With HISS, we obtain for Rb<sub>2</sub>Na<sub>2</sub>HfTe<sub>4</sub> in C222, orthorhombic (fixed Cs<sub>2</sub>Na<sub>2</sub>HfTe<sub>4</sub> cell) a calculated smallest direct gap of 3.100 eV.

Calculations on CaO in Pm-3m with AFQMC yield a volume of 12.3 Å³ per atom. Measurements on CaO (Fm-3m) find a volume of 13.97 Å³/atom (293 K, diffraction).

Calculations on magnesium monosulfide in P6<sub>3</sub>mc, hexagonal (initial space group P63mc) with r2SCAN yield a bulk modulus of 61 GPa. Experiment gives MgS (Fm-3m) a bulk modulus of 78.9 GPa.

Calculations on Hf<sub>2</sub>CO in P4/nmm, tetragonal with SevenNet-0 (machine-learned potential) yield an elastic constant C44 of 73.85 GPa, a Poisson's ratio (Hill average) of 0.296, a longitudinal speed of sound in a polycrystal of 4.975 km/s, a transverse speed of sound in a polycrystal of 2.677 km/s and an elastic Debye temperature of 387.6 K.

With r2SCAN, we obtain for AgSnSb in F-43m, cubic (uniaxial [001] strain of +0.75%) an energy relative to the unstrained cell of 0.250 meV/atom and a uniaxial stress, positive in tension of 0.406 GPa.

Calculations on Ta2Mo3 in Fmmm with PBEsol yield a volume of 16.2 Å³ per atom.

With PBEsol, we obtain for Mn<sub>3</sub>Co<sub>5</sub>RuBi<sub>3</sub> in Imm2, orthorhombic a density of states within about 0.4 eV of the Fermi level of 0.581 states/eV per atom, a spin polarisation near the Fermi level of 8.65 %, a highest zone-centre vibration of the computed cell of 227.5 cm⁻¹, a largest spin moment on one atom of 3.511 μB and an energy of mixing from MnRu2Bi and MnCo2Bi in the Fm-3m structure of 13.77 meV/atom.

With PBEsol, we obtain for wakefieldite (yttrium vanadate) (-4.5% equibiaxial strain in (001)) a static dielectric constant of 12.3. Experimentally, unstrained YVO4 (I41/amd) has a static permittivity of 11.03 (polycrystal, microwave TE01δ resonator).

Calculations on antiperovskite Sr3SnO in Pm-3m (-2.4% biaxial strain in the (001) plane) with N12 (remark: without LO-TO splitting) yield a highest zone-center phonon frequency of 298 cm⁻¹.

With r²SCAN+D3(BJ), we obtain for MgSnBr<sub>6</sub> in R-3, rhombohedral (-1.5% equibiaxial strain in (0001)) a volume of 27.5 Å³ per atom.

Calculations on Hf<sub>2</sub>Sn in I4/mmm, tetragonal with mBEEF yield a density of states within about 0.2 eV of the Fermi level of 0.515 states/eV per atom and a mean Fermi velocity of 3.415 10⁵ m/s.

Calculations on PbCdBr2I2 in C2/m with r²SCAN+D3(BJ) yield a lattice constant a of 15.19 Å, a lattice constant b of 4.300 Å, a lattice constant c of 7.573 Å, a density of 5.621 g/cm³, a mean distance to the nearest neighbour of 2.922 Å and a β of the conventional cell of 118.8 °.

With PBEsol, we obtain for Zr<sub>3</sub>GeO<sub>8</sub> in Pmmm, orthorhombic a mean electronic relative permittivity of 5.190 and a long-wavelength refractive index (mean over directions) of 2.278.

Calculations on BaAuZn<sub>2</sub> in R-3m, rhombohedral with SCAN yield a density of states within about 0.2 eV of the Fermi level of 0.584 states/eV per atom and a mean Fermi velocity of 5.551 10⁵ m/s.

With SCAN, we obtain for Pb3MgSnS5 in R3m a calculated band gap of 0.35 eV.

With HSE06, we obtain for WCdInF<sub>6</sub> in P312, trigonal (remark: doubtful: the cells may be in different spin or electronic states, so their differences needn't come from the stated change; without LO-TO splitting) a highest zone-center phonon frequency of 666 cm⁻¹.

Calculations on GeC<sub>7</sub> in P-43m, cubic with PBEsol yield a highest zone-centre vibration of the computed cell of 1204 cm⁻¹ and an energy of mixing from Ge and C in the Fd-3m structure of 690.6 meV/atom.

With HSE06, we obtain for Au<sub>2</sub>InGaS<sub>4</sub> in I-4, tetragonal a formation energy of -0.42 eV per atom.

With DD-RSH-CAM, we obtain for Ba3SrO4 in Cmmm a calculated smallest direct gap of 4.586 eV.

With HSE06+D3(BJ), we obtain for HfSe3 in P21/m (+0.75% shear strain between [100] and [010]) (remark: without LO-TO splitting) a highest zone-center phonon frequency of 300 cm⁻¹. When unstrained HfSe3 (P21/m) is measured, the highest zone-centre phonon is 296 cm⁻¹ (Ag diatomic Se-Se stretch, Raman).

With r2SCAN, we obtain for BeZn<sub>3</sub>S<sub>2</sub>Se<sub>2</sub> in Cmm2, orthorhombic (-1% equibiaxial strain in (001)) (remark: without LO-TO splitting) a highest zone-center phonon frequency of 476 cm⁻¹.

With r2SCAN, we obtain for SrCoRuGe<sub>2</sub> in I-4m2, tetragonal a resistivity times mean free path, ρλ (along c) of 12.72 10⁻¹⁶ Ω m².

Calculations on La<sub>2</sub>PtAgZn<sub>4</sub> in Amm2, orthorhombic with r²SCAN+SOC yield a density of states within about 0.2 eV of the Fermi level of 0.515 states/eV per atom.

With AM05, we obtain for LuGaAl<sub>2</sub>O<sub>6</sub> in R3m, rhombohedral a mean electron effective mass of 0.37 electron masses.

With MGGAC, we obtain for ruthenium monoboride in Immm, orthorhombic a density of states within about 0.2 eV of the Fermi level of 0.303 states/eV per atom and a mean Fermi velocity of 6.295 10⁵ m/s.

Calculations on tricalcium tungstate in C2/m, monoclinic with PBEsol yield a mean electronic relative permittivity of 4.419 and a long-wavelength refractive index (mean over directions) of 2.102.

With LDA, we obtain for ordered PbGe<sub>3.5</sub>Si<sub>1.5</sub> in P3m1, trigonal a calculated band gap of 0.00 eV.

Calculations on ordered LuW<sub>0.5</sub>Mo<sub>0.5</sub> in P4mm, tetragonal with PBEsol yield a lowest optical phonon at the zone centre (negative if imaginary) of 67.59 cm⁻¹, a resistivity from phonons at 300 K (in the basal plane) of 20.54 μΩ cm, a resistivity from phonons at 300 K (along c) of 31.38 μΩ cm, an electron-phonon coupling constant λ of 0.405 and an electrons' mean free path at 300 K of 5.489 nm.

Calculations on Co<sub>2</sub>RuSn in Fm-3m, cubic with HSE06 (remark: doubtful: the cell is unstable against strain in DFT) yield a bulk modulus of 147 GPa.

With HSE06+D3(BJ), we obtain for Sb<sub>2</sub>OSe<sub>2</sub> in C2/m, monoclinic a lowest optical phonon at the zone centre (negative if imaginary) of 36.11 cm⁻¹.

With mBJ, we obtain for hafnium germanate in P2<sub>1</sub>2<sub>1</sub>2, orthorhombic a calculated band gap of 4.85 eV.

With HISS, we obtain for MnCr<sub>2</sub>Se<sub>4</sub> in P-1, triclinic (remark: doubtful) a net magnetic moment of 0.00 μB per atom.